Calculated properties

crystal & space group & system & method & remark & result & experimental value \\
\hline
tetragonal CaSbNO$_2$ & I4/mcm, tetragonal & - & DFT (r2SCAN) & - & mean atomic volume 12.1 Å3/atom & - \\
rhombohedral Ti$_2$Mo$_2$C$_3$ & R3m, rhombohedral & - & DFT-PBEsol & - & density of states within about 0.2 eV of the Fermi energy 0.591 states/eV per atom & - \\
tetragonal BeCdSnSiP$_4$ & I$\bar{4}$, tetragonal & - & hybrid DFT (HSE06) & - & computed E$_g$ 1.54 eV & - \\
Lu2S3 & R-3m & +2% biaxial strain in the (0001) plane, other dimensions held & HSE06+D3 & - & average nearest-neighbour interatomic distance 2.645 Å; shortest Lu nearest-neighbour distance 2.584 Å; longest Lu bond length in the first coordination shell 2.892 Å & - \\
ilmenite CdSnO3 & R-3 & -1.2% uniaxial strain along [1-100] & hybrid DFT (HSE06) & - & computed E$_g$ 2.85 eV & unstrained CdSnO3 (ilmenite, R-3): band gap 3.07 eV \\
orthorhombic Rh & Cmcm, orthorhombic & - & DFT (r2SCAN) & - & mass per unit volume 12.25 g/cm^3; average nearest-neighbour interatomic distance 2.596 Å; a-axis lattice constant 2.685 Å; length of lattice vector b 9.917 Å; lattice constant c 8.383 Å; minimum pair distance r$_{min}$ around Rh sites 2.571 Å & Rh (fcc, Fm-3m): density 12.4 g/cm³ (293 K) \\
trigonal Mg$_2$Ga$_2$S$_5$ & P$\bar{3}$m1, trigonal & -1% biaxial strain in the (0001) plane & sX-LDA & - & computed direct gap E$_g$,dir 2.175 eV; elastic strain energy 2.375 meV per atom; average in-plane normal stress (+ tensile, − compressive) -1.727 GPa & - \\
rhombohedral graphite (C) & R$\bar{3}$m, rhombohedral & +1.2% uniaxial strain along [1-100] & SCAN+rVV10 & - & mean atomic volume 8.8 Å3/atom & unstrained C (R-3m): volume 8.74 Å³/atom (diffraction) \\
GeSnO4 & C2 & - & DFT-PBEsol & - & mass per unit volume 3.701 g/cm^3; average nearest-neighbour interatomic distance 1.793 Å; a-axis lattice constant 5.401 Å; length of lattice vector b 9.397 Å; lattice constant c 9.051 Å; conventional unit cell angle β 93.95 ° & - \\
SmPd3B & Pm-3m, cubic & - & PBEsol+SOC & - & density of states within about 0.2 eV of the Fermi energy 2.534 states/eV per atom; largest single-site spin moment (m$_{max}$) 5.323 μB; largest single-atom μ$_{orb}$ (magnitude) 2.235 μB & - \\
V2Co3Ni3 & Pmmm & - & DFT-PBEsol & - & mean atomic volume 10.6 Å3/atom & - \\
monoclinic Co$_3$Pd$_8$ & C2/m, monoclinic & - & EAM (force field) & without LO-TO splitting & maximum zone-center phonon frequency (no LO-TO splitting) 237 cm-1 & - \\
monoclinic FeSbSe & P2$_1$/c, monoclinic & +1.2% biaxial strain in the (001) plane & DFT (r2SCAN) & - & a-axis lattice constant 6.276 Å; length of lattice vector b 6.169 Å; lattice constant c 6.198 Å; mass per unit volume 7.758 g/cm^3; average nearest-neighbour interatomic distance 2.415 Å; shortest Fe nearest-neighbour distance 2.335 Å & unstrained FeSbSe (arsenopyrite type, P21/c): density 7.65 g/cm³ (298 K, X-ray density) \\
Ba3Sr3Zn2CdSn3 & Imm2 & - & hybrid DFT (HSE06) & - & E$_{form}$ -0.52 eV per atom & - \\
orthorhombic La$_2$NiAs & Pnma, orthorhombic & - & BEEF-vdW & - & density of states within about 0.4 eV of the Fermi energy 0.839 states/eV per atom & - \\
rhombohedral SnGeSeTe & R3m, rhombohedral & +2% biaxial strain in the (10-10) plane & hybrid DFT (HSE06) & - & lattice constant c 22.20 Å; mass per unit volume 5.812 g/cm^3; average nearest-neighbour interatomic distance 2.807 Å; shortest Te nearest-neighbour distance 2.813 Å; longest Te bond length in the first coordination shell 2.850 Å; perpendicular strain ε$_⊥$ along the (10$\bar{1}$0) normal -1.338 % & - \\
Ca6SO2Br6 & P-31m & - & r2SCAN+D3(BJ)-ATM & - & electron band mass 0.82 mₑ & - \\
monoclinic HfPd$_2$Se$_6$ & C2/m, monoclinic & -2% biaxial strain in the (010) plane & r2SCAN+rVV10 & - & mean atomic volume 22.5 Å3/atom & - \\
monoclinic In$_3$GaP$_2$Sb$_2$ & Cm, monoclinic & - & TASK & - & computed E$_g$ 0.38 eV & - \\
trigonal K$_3$Cl$_2$Br & P$\bar{3}$m1, trigonal & - & DFT-PBEsol & - & E$_{form}$ -1.94 eV per atom & - \\
rhombohedral InAlSb$_2$ & R3m, rhombohedral & +2% biaxial strain in the (0001) plane & DFT (r2SCAN) & - & perpendicular strain ε$_⊥$ along the (0001) normal -1.049 % & - \\
tetragonal Ba$_2$CaMoO$_6$ & I4/m, tetragonal & - & SCAN+rVV10 & - & mean atomic volume 14.6 Å3/atom & Ba2CaMoO6 (Fm-3m): volume 14.71 Å³/atom (diffraction) \\
orthorhombic Cu$_2$GeS$_2$Te & Imm2, orthorhombic & - & PBE0 & - & computed direct gap E$_g$,dir 1.902 eV & - \\
monoclinic Ge & C2/m, monoclinic & - & DFT-PBEsol & without LO-TO splitting & maximum zone-center phonon frequency (no LO-TO splitting) 304 cm-1 & Ge (diamond cubic, Fd-3m): highest zone-centre phonon 300.5 cm⁻¹ (300 K, micro-Raman spectroscopy) \\
orthorhombic Fe$_4$Pt$_3$Ni & Pmmm, orthorhombic & - & SCAN & - & magnetic moment per atom 1.76 μB per atom & - \\
Mg2Y2O5 & P63/mmc & - & hybrid DFT (HSE06) & - & computed E$_g$ 4.46 eV & - \\
trigonal Pt$_2$ZnPb$_2$ & P$\bar{3}$m1, trigonal & - & DFT-PBEsol & - & E$_{form}$ -0.21 eV per atom & - \\
monoclinic B$_8$N$_2$AsP$_3$Sb$_2$ & C2, monoclinic & - & SCAN & doubtful & direction-averaged hole mass m$_h$ (harmonic mean) 0.461 mₑ & - \\
hexagonal PuGa$_2$ & P6/mmm, hexagonal & - & hybrid DFT (HSE06) & doubtful: it relaxed to a cell whose proportions differ from the given one's by over 8% & magnetic moment per atom 1.88 μB per atom & - \\
orthorhombic ZrGe$_3$ & Cmcm, orthorhombic & - & PET-MAD-S 1.6 (machine-learned potential) & - & minimum optical phonon frequency ω$_{min}$ at the Γ point (imaginary modes negative) 55.51 cm-1 & - \\
tetragonal ZrTiGe$_2$O$_8$ & I$\bar{4}$, tetragonal & -1.2% biaxial strain in the (001) plane & mBJ & doubtful & direction-averaged hole mass m$_h$ (harmonic mean) 1.911 mₑ & - \\
rhombohedral Ga$_4$BP$_5$ & R3m, rhombohedral & - & r2SCAN+D3(BJ) & - & E$_{form}$ -0.36 eV per atom & - \\